Calculated properties

formula, symmetry, functional, volume per atom [Å^3/atom], measured
Zn18TaW17N36, "P-6m2, #187", r²SCAN, 10, -
Li7TaO6, "R3, #146", HSE, 9, -
Mg3ZnSe4, Pmn21, r²SCAN, 25, -
TlSmS2, R-3m, r²SCAN+rVV10, 27, -
Fe3AlSi2, "P-3m1, #164", r²SCAN, 10, -
InMo3Se3, "P63/m, #176", r²SCANh, 23, -
Mn3Co, "Immm, #71", r²SCAN, 13, -
tetragonal HfO2, -, r²SCAN, 11, HfO2 (P21/c): volume 11.53 Å³/atom (diffraction)